Task: estimate the BEEF-vdW result for RhCo3Ag3Pt (P-4m2).
Answer: computed band gap 0.0 eV

Task: estimate the HSE06 result for LaAu2GeSb (P4/nmm).
Answer: computed band gap 0.0 eV

Task: estimate the N12-SX result for HfPt2S2Se4 (P-3m1).
Answer: computed band gap 0.5 eV

Task: estimate the rev-vdW-DF2 result for ordered Al0.5Ga0.5Te (P4/nmm).
Answer: computed band gap 0.0 eV

Task: estimate the rev-vdW-DF2 result for Ge3N (Cmmm).
Answer: computed band gap 0.0 eV

Task: estimate the HSE06 result for KBaHgBi (F-43m).
Answer: computed band gap 1.1 eV

Task: estimate the HSE06 result for K2AgAuS2 (P-6m2) (P-6m2 order with 0% unlike pairs).
Answer: computed band gap 0.2 eV

Q: What does HSEsol give for TiPt2S2Se4 (P3m1) (on the lattice of HfPt2S2Se4)?
A: The computed band gap is 0.5 eV.

Q: What does rSCAN give for Ba3Sn5 (Cmcm) (+3% biaxial strain in the (001) plane, other dimensions held)?
A: The computed band gap is 0.0 eV.

Q: What does TASK give for ordered SrPbSi0.5Ge0.5 (Imma)?
A: The computed band gap is 0.0 eV.

Task: estimate the HSE06+D3 result for ZrPtSSe3 (Pm).
Answer: computed band gap 0.9 eV

Q: What does HSE06 give for CaCo2As2 (I4/mmm)?
A: The computed band gap is 0.0 eV.

Task: estimate the r2SCAN result for MoAg4 (I4/m).
Answer: computed band gap 0.0 eV

Task: estimate the LDA result for AuAg6 (R-3m) (at 7.5 GPa).
Answer: computed band gap 0.0 eV

Q: What does vdW-DF-cx give for ordered In0.4Ga0.6P0.8As0.2 (Cm) (at 2 GPa)?
A: The computed band gap is 1.0 eV.

Q: What does HSEsol give for Cu8Ga (I4/mmm)?
A: The computed band gap is 0.0 eV.

Q: What does HSE06 give for ZnTe (P42/mnm)?
A: The computed band gap is 2.2 eV.
As measured, ZnTe (F-43m) has a band gap of 2.26 eV.

Q: What does HSE06 give for In2Si2O7 (Fd-3m) (at 10 GPa)?
A: The computed band gap is 4.1 eV.

Q: What does PBEsol give for AgIn3Sb2Te2 (P-4m2)?
A: The computed band gap is 0.0 eV.

Q: What does WC give for Nb3Ru (Cmcm)?
A: The computed band gap is 0.0 eV.

Task: estimate the PBEsol result for MnRhAsO (Pmmn) (spins parallel).
Answer: computed band gap 0.0 eV

Q: What does HSE06 give for Ni3B2 (P4/mbm) (at 6 GPa)?
A: The computed band gap is 0.0 eV.

Q: What does PBEsol+DMFT give for BaCoZn3 (Pm-3m)?
A: The computed band gap is 0.0 eV.

Task: estimate the r2SCAN result for NbMoCr3C2 (Cm) (+2% uniaxial strain along [001], other dimensions held).
Answer: computed band gap 0.0 eV

Q: What does LDA give for Sc4C3 (I-43d) (-2.4% biaxial strain in the (110) plane, other dimensions held) (remark: doubtful: the gap is so narrow that the bands may be crossed or inverted)?
A: The computed band gap is 0.1 eV.

Q: What does BEEF-vdW give for YReCo4 (F-43m)?
A: The computed band gap is 0.0 eV.

Task: estimate the r2SCAN result for ordered AgCNTe0.75S0.25 (Pm) (+4.5% biaxial strain in the (001) plane).
Answer: computed band gap 2.0 eV

Q: What does GW (G0W0 from HSE06) give for ScBN2 (P3m1)?
A: The computed band gap is 3.3 eV.

Task: estimate the DD-RSH-CAM result for Ar (Fm-3m) (at 2 GPa).
Answer: computed band gap 14.5 eV
Experiment gives Ar (fcc, Fm-3m) at ambient pressure a band gap of 14.15 eV.

Task: estimate the revPBE0 result for Mg2ZnAs2 (Ibam) (+3% uniaxial strain along [001], other dimensions held) (remark: doubtful: the run may have ended in a false, metastable or unconverged electronic or spin state).
Answer: computed band gap 0.2 eV

Task: estimate the HSE06 result for CuNbO3 (R-3).
Answer: computed band gap 2.4 eV
When CuNbO3 (C2/m) is measured, the band gap is 2.0 eV.

Task: estimate the PBEsol result for NiH3 (Pm-3m).
Answer: computed band gap 0.0 eV